Compound & Space group & Case & Theory & Remark & Result & experiment \\
\hline
PbHgSe2 & C2/m & - & r²SCAN & - & density of states within about 0.2 eV of the Fermi energy 0.122 states/eV per atom & - \\
SiO2 & Fd-3m & +4.5% uniaxial strain along [111] & PBEsol & - & total energy per atom referenced to zero strain 21.47 meV/atom; uniaxial stress σ (positive in tension) 9.221 GPa & - \\
orthorhombic ordered Zn$_{0.75}$Hg$_{0.25}$S$_{0.75}$Te$_{0.125}$Se$_{0.125}$ & Imm2 & biaxially strained by -0.8% in the (001) plane & Stillinger-Weber (force field) & - & average volume per atom 22.4 A^3/atom & - \\
Mg2Co2Ge & P4/mbm & - & PBEsol+DMFT & - & largest screened d-shell local moment in the paramagnetic phase 0.182 μB; maximum instantaneous local moment of a d shell 1.338 μB; QP mass enhancement 1.397 & - \\
monoclinic Tl$_2$S$_5$ (dithallium pentasulfide) & C2/m & using the Tl$_2$Se$_5$ cell parameters & r²SCAN & - & average nearest-neighbor distance 2.426 Å; mean first-shell distance ⟨R⟩ for the S site 2.366 Å & - \\
orthorhombic FeCo$_{10}$Ni & Pmm2 & pressurized to 20 GPa & OFR2 & - & net magnetization 1.56 μB/atom & - \\
Ag4PtCu3 & C2/m & - & SevenNet-0 (machine-learned potential) & - & formation energy per atom 0.07 eV atom⁻¹ & - \\
orthorhombic ordered Cs$_{0.5}$Rb$_{0.5}$NaSe$_{0.5}$S$_{0.5}$ & Pmm2 & - & HSEsol & doubtful: it includes the strain energy of another functional's geometry & energy relative to the Imm2 ordering 1.641 meV/atom & - \\
monoclinic SrMg$_2$NiF$_8$ & P2/m & magnetic configuration: parallel & mTASK & - & net magnetization 0.17 μB/atom & - \\
MgHF & I41md & - & r²SCAN & - & energy relative to the Pmn21 ordering -3.245 meV/atom & - \\
orthorhombic SeO$_2$ (selenium(IV) oxide) & Pmc2$_1$ & biaxially strained by -1% in the (010) plane & rev-vdW-DF2 & doubtful: it relaxed to a cell whose proportions differ from the given one's by over 8% & harmonic average of the effective mass of holes over crystal directions 2.767 m_0; median of the optical transition energies 6.258 eV; total energy per atom referenced to zero strain 0.783 meV/atom; mean in-plane normal stress in the tension-positive convention -0.708 GPa & - \\
orthorhombic Sc$_3$Hf$_2$TaIr$_6$ & Cmmm & - & PBEsol & - & formation energy per atom -0.85 eV atom⁻¹ & - \\
trigonal Ni$_5$Cu$_3$In$_4$ & P3m1 & pressurized to 16 GPa & PBEsol & - & density of states within about 0.4 eV of the Fermi energy 0.490 states/eV per atom & - \\
monoclinic Co$_2$NiCu$_2$ & C2/m & uniaxial [010] strain of +1% & r²SCAN & - & density of states within about 0.2 eV of the Fermi energy 0.707 states/eV per atom; near-E$_F$ spin polarization -60.60 %; maximum atom-resolved spin moment 1.901 μB & - \\
tetragonal CoNi$_5$ & P4/mmm & +1.5% biaxial strain in (001), no Poisson relaxation & HSE03 & - & net magnetization 1.02 μB/atom & - \\
orthorhombic ReWMo$_2$Se$_8$ & Imm2 & - & r2SCAN+D3(BJ) & - & formation energy per atom -0.57 eV atom⁻¹ & - \\
tetragonal RuPtCoAl$_3$ & P4mm & biaxially strained by +3% in the (001) plane & BLYP & - & density of states within about 0.2 eV of the Fermi energy 0.318 states/eV per atom; near-E$_F$ spin polarization 1.19 %; maximum atom-resolved spin moment 0.384 μB & - \\
orthorhombic Cu$_2$HgSiO$_4$ & Pmn2$_1$ & uniaxial [010] strain of -1.5% & MACE-MPA-0 (machine-learned potential) & - & total energy per atom referenced to zero strain 0.460 meV/atom; uniaxial stress σ (positive in tension) -0.804 GPa & - \\
cubic WGaF$_6$ & F-43m & - & PET-MAD-S 1.6 (machine-learned potential) & - & lowest optical phonon frequency at Γ (imaginary shown as negative) -51.64 cm^-1 & - \\
tetragonal Zr$_4$TaN$_4$ & I4/m & - & WC & - & density of states within about 0.2 eV of the Fermi energy 0.320 states/eV per atom & - \\
tetragonal WIrNi$_2$ & I4/mmm & - & PBEsol+DMFT & - & calculated band gap 0.00 eV & - \\
orthorhombic InGa$_2$Sc$_3$N$_6$ & Amm2 & biaxially strained by -2% in the (001) plane & r²SCAN & - & harmonic average of the effective mass of holes over crystal directions 0.281 m_0; total energy per atom referenced to zero strain 7.601 meV/atom; mean in-plane normal stress in the tension-positive convention -4.742 GPa & - \\
tetragonal Sc$_2$Ni$_9$Ga & P4/mmm & +2.4% biaxial strain in (001), no Poisson relaxation & HSE06 & doubtful: the cell isn't fully relaxed & density of states within about 0.4 eV of the Fermi energy 0.303 states/eV per atom; near-E$_F$ spin polarization -21.35 %; maximum atom-resolved spin moment 0.699 μB; total energy per atom referenced to zero strain 15.97 meV/atom; mean in-plane normal stress in the tension-positive convention 6.048 GPa & - \\
PtPd4Ag3Au & Imm2 & - & PBEsol & - & average volume per atom 15.4 A^3/atom & - \\
YScAu2Si2 & P3m1 & at 8 GPa & mBEEF & - & density of states within about 0.2 eV of the Fermi energy 0.461 states/eV per atom & - \\
orthorhombic Li$_{12}$As$_2$BiP & Imm2 & uniaxial [010] strain of -2.4% & r²SCAN & doubtful & harmonic average of the effective mass of holes over crystal directions 0.454 m_0 & - \\
Heusler FeCo$_2$Ga & - & biaxially strained by -1.6% in the (001) plane & PBEsol & - & density of states within about 0.2 eV of the Fermi energy 0.314 states/eV per atom; ⟨v$_F$⟩ 5.431 10⁵ m/s; near-E$_F$ spin polarization 37.67 %; maximum atom-resolved spin moment 2.710 μB; total energy per atom referenced to zero strain 4.376 meV/atom; mean in-plane normal stress in the tension-positive convention -3.545 GPa & - \\
monoclinic W$_5$Al & C2/m & - & PET-OMat-S (machine-learned potential) & without LO-TO splitting & highest phonon wavenumber at q = 0 (without LO–TO splitting) 314 cm^-1 & - \\
cubic Xe (xenon) & Im-3m & - & HISS+SOC & - & calculated band gap 7.38 eV & Xe (Fm-3m): band gap 9.33 eV (limit of the j=3/2 exciton series) \\
cubic Cs$_2$TlAlCl$_6$ & Fm-3m & using the Cs$_2$TlRhCl$_6$ cell parameters & HSE06 & - & bulk modulus B$_0$ 23 GPa & - \\
orthorhombic ordered LuSc$_3$Sb$_{0.5}$As$_{3.5}$ & Imm2 & uniaxial [010] strain of +2% & r²SCAN & - & total energy per atom referenced to zero strain 4.110 meV/atom; uniaxial stress σ (positive in tension) 3.154 GPa & - \\
tetragonal FeNi$_5$As & P4/mmm & pressurized to 2.5 GPa & HSE06 & - & net magnetization 0.74 μB/atom & - \\